Computed values

Hf$_{3}$SnSe$_{6}$Te$_{2}$ (Cm) | rev-vdW-DF2 | calculated E$_{g}$ 0.0 eV
Hf$_{3}$TiC$_{2}$N$_{2}$ (P4/mmm), neutral Ti on the Hf site (next to 2 C and 4 N), 32-atom cell, μ$_{i}$ = μ$_{i}$(pure element) | DFT-HSE06 (remark: doubtful: it includes the strain energy of another functional's geometry) | defect formation energy 0.4 eV
Nb-Mo compound Nb$_{3}$Mo$_{2}$ (I4/mmm), Ti dopant on a Mo site, sublattice concentration 1/10 | DFT-r2SCAN | a-axis lattice constant 3.233 Å | c-axis lattice parameter 16.24 Å | mean distance between the dopant and its 8 nearest neighbours 2.819 Å | relative change in volume per atom 0.381 %
ScGe3 (Cmcm), (001) surface, 3.8 Å film | DFT-PBEsol | WF 4.0 eV
Th2Pd2In (P4/mbm), (100) surface, 11.7 Å film | HSE03 (remark: doubtful: it includes the strain energy of another functional's geometry) | surface formation energy 1.5 J m⁻²
Pt-Au-Zn compound PtAu$_{5}$Zn$_{2}$ (R$\bar{3}$m), dopants far apart | DFT (LDA) | mean density of states in a window of roughly ±0.4 eV centred on E$_{F}$ 0.352 states/eV per atom
Ca-Ga compound Ca$_{5}$Ga (P4/mmm) | vdW-DF3-opt2 (remark: doubtful: it includes the strain energy of another functional's geometry) | E$_{f}$ -0.2 eV per atom
A15 Nb3Sn (Pm-3n), W substituting for Sn, 1 in 8 | DFT-r2SCAN | a-axis lattice constant 5.290 Å | mean distance between the dopant and its 12 nearest neighbours 2.908 Å | relative change in volume per atom -0.797 %
Fr$_{3}$HF$_{2}$ (P$\bar{3}$m1) | DFT-PBEsol | cell volume per atom 29 Å³/atom
Sc$_{4}$Te$_{4}$Se (C2/m), P dopant on a Te site (5-fold site), sublattice concentration 1/12 | DFT-r2SCAN | mean density of states in a window of roughly ±0.4 eV centred on E$_{F}$ 0.436 states/eV per atom
Lu$_{2}$O$_{2}$Se (P6$_{3}$/mmc), (11$\bar{2}$0)-oriented surface, d$_{slab}$ = 7.4 Å | DFT-PBEsol | surface formation energy 1.1 J m⁻²
Mg$_{2}$CdY$_{3}$PtCu$_{2}$ (Amm2) | MS-B86bl | calculated E$_{g}$ 0.0 eV
Ga7P4As3 (Cm), neutral As-on-Ga antisite (site 7 of 7), 42-atom cell, from the pure elements | MACE-MPA-0+D3(BJ) (machine-learned potential) | defect formation energy 1.7 eV
calcium tin oxide CaSnO$_{3}$ (R$\bar{3}$) | DFT-r2SCAN | cell volume per atom 13 Å³/atom [experiment: volume 13.29 Å³/atom (diffraction)]
Ni-Sn compound Ni$_{3}$Sn$_{2}$ (R$\bar{3}$m), (10$\bar{1}$1)-oriented surface, d$_{slab}$ = 13.2 Å | DFT-r2SCAN | WF 4.5 eV
Mo-Al compound MoAl$_{12}$ (Im$\bar{3}$), Ni dopant on an Al site, x_Ni = 8.33% | DFT-HSE06 (remark: doubtful: this method may have relaxed the cell to another structure than the given one) | mean density of states in a window of roughly ±0.4 eV centred on E$_{F}$ 0.297 states/eV per atom